* S1 Se1 Sn2, two-dimensional structure: PBE (remark: doubtful: the k-points may have missed a band edge, or a crossing of bands) theoretical bandgap 1.03 eV
* Au2 In1 Pd1 Sn1 (P3m1): PET-OMat-S (machine-learned potential) (remark: without LO-TO splitting) highest phonon wavenumber at q = 0 (without LO–TO splitting) 151 1/cm
* AlB3N4 (Imm2), at 6 GPa: PBE0 theoretical smallest valence-to-conduction band gap at the same k-point 5.516 eV
* CoCu (C2/m), -0.8% uniaxial strain along [100]: PBE a-axis lattice constant 9.014 Å, length of lattice vector b 2.529 Å, cell parameter along the c axis 4.409 Å, D_calc 8.885 g/cm³, average nearest-neighbor distance ⟨dNN⟩ 2.435 Å, d_min(Cu–first shell) 2.452 Å
* MgHf2O5 (Cmcm): SevenNet-l3i5 (machine-learned potential) atomic volume 13.5 Å3/atom
* B1 N1, two-dimensional structure, +0.8% biaxial strain in its plane: Tersoff (force field) lowest zone-center optical phonon frequency (negative if imaginary) 887.6 1/cm
* Mg1 O3 Zr1 (Cm), -1.2% biaxial strain in the (001) plane: PBE E_strained − E_unstrained 3.219 meV per atom, average in-plane stress (tensile positive) -3.285 GPa
* Ca1 O2 Zn1 (P4̄m2), -1.5% biaxial strain in the (001) plane: MACE-MPA-0+D3(BJ) (machine-learned potential) (remark: without LO-TO splitting) highest phonon wavenumber at q = 0 (without LO–TO splitting) 475 1/cm
* Al1 C2 Mo3 (P6₃/mmc): PET-OMAD-S (machine-learned potential) elastic constant C44 137.7 GPa, Poisson's ratio νH in the Hill approximation 0.291, isotropic aggregate VP 6.711 km s⁻¹, S-wave velocity of the polycrystalline material 3.641 km s⁻¹, Debye temperature from elastic wave velocities 526.8 K
* C7 Si6 Sn1 (I4̄m2), +2% biaxial strain in the (001) plane, other dimensions held: PBE average nearest-neighbor distance ⟨dNN⟩ 1.949 Å, d_min(C–first shell) 1.918 Å, longest C bond length in the first coordination shell 2.154 Å
* Co1 Fe2 Ni1 (P4/mmm): PBE DOS at the Fermi level 1.048 states/eV per atom, Fermi velocity averaged over the Fermi surface 3.163 10⁵ m/s, spin polarization near the Fermi level -45.60 %, maximum local spin moment 2.562 μB
* Fe1 I1 P1 (Pmn2₁), -1% uniaxial strain along [010]: r²SCAN atomic volume 18.1 Å3/atom
* Al1 O3 Sc1 (R3c): PBEsol lowest zone-center optical phonon frequency (negative if imaginary) 236.8 1/cm, average ε∞ 4.242, polarization-averaged long-wavelength refractive index 2.060, birefringence (ne − no) -0.063
* Cu2O (Pn-3m): PBEsol+D3 atomic volume 12.4 Å3/atom [experiment: volume = 12.96 Å³/atom (diffraction)]
* Hf1 O2 (P4₂/nmc): PET-OMat-S+D3(BJ) (machine-learned potential) elastic constant C44 26.62 GPa, Poisson's ratio νH in the Hill approximation 0.330 [experiment: Hf1 O2 (phase not stated): Poisson's ratio = 0.25 (bulk value)]
* AuPd3Sn4 (C2/m): r²SCAN (remark: doubtful: it includes the strain energy of another functional's geometry) heat of formation -0.40 eV per atom